Simulation summary

rhombohedral ordered MgS0.5Se0.5 (R-3m), (11-20) surface, film 5.6 angstroms in thickness by RPBE => E_surf 0.9 J m⁻²
PtNi6 (C2/m), (100) surface, 5.0 Å film by DFT-LDA => ⟨d_NN⟩ 2.377 Å, film thickness measured between the outermost atomic centers 4.193 Å, shortest interatomic distance 2.346 Å
Mo2Se3Te (Pmc21) by DFT (PBE) => directionally averaged hole effective mass (harmonic mean) 1.080 m_e
triclinic Cd8Zn4Se3S5Te4 (P1) by PBE+D3 => directionally averaged hole effective mass (harmonic mean) 0.264 m_e
trigonal ScInAlN3 (P3m1), O_N (site 5 of 6), substitution level 1/24 by SevenNet-0+D3(BJ) (machine-learned potential) => energy of substitution -2.7 eV
trigonal In6PAs5 (P3m1), neutral Vac_In (site 1 of 6), 36-atom supercell, referenced to the pure elements by PET-OMat-S (machine-learned potential) => E_f 3.1 eV
cubic Zr4Ni7Ge6 (Im-3m) by DFT (PBE) => average DOS within approximately ±0.4 eV of the Fermi level 0.780 states/eV per atom
Ti4CN3 (P4/mmm), (110) surface, 6.3 Å film by DFT (PBEsol) => E_vac − E_F 3.2 eV
quartz (SiO2) (P3221), (0001) surface, film 5.5 angstroms in thickness by PET-MAD-S 1.6 (machine-learned potential) => E_surf 2.5 J m⁻²; vs experimental value: SiO2 (quartz, P3121): mean surface energy = 0.78 J/m² (powder)
K3Au3Sb2 (R-3m) by DFT (PBEsol) => density 6.705 g/cm3, ⟨d_NN⟩ 3.020 Å, cell length a 6.158 Å, lattice constant c 21.53 Å, mean interatomic distance between potassium and its 14 nearest neighbouring atoms 3.740 Å; vs experimental value: a = 6.198, c = 21.52 Å (diffraction)
monoclinic WIrO4 (P21/c) by DFT (PBEsol) (remark: doubtful: it includes the strain energy of another functional's geometry) => formation enthalpy -1.4 eV/atom
rhombohedral TaNbVN3 (R3), Mo_Ta, substitution level 1/4 by DFT (PBE) => energy of substitution 1.3 eV
orthorhombic WMoSe3Te (Pmn21) by PET-OMAD-S+D3(BJ) (machine-learned potential) => lowest zone-center optical phonon frequency (negative if imaginary) 30.80 cm⁻¹
tetragonal Nb2Cr2CN (P4mm), Ta_Nb (next to 4 C and 1 N), substitution level 1/8 by r2SCAN meta-GGA => average DOS within approximately ±0.4 eV of the Fermi level 0.419 states/eV per atom
orthorhombic YNbB4 (Pmmm), neutral Y_Nb, 24-atom simulation cell by DFT (PBE) => average DOS within approximately ±0.4 eV of the Fermi level 0.162 states/eV per atom
trigonal In2GaTe2Se (P3m1) by r2SCAN meta-GGA => formation enthalpy -0.4 eV/atom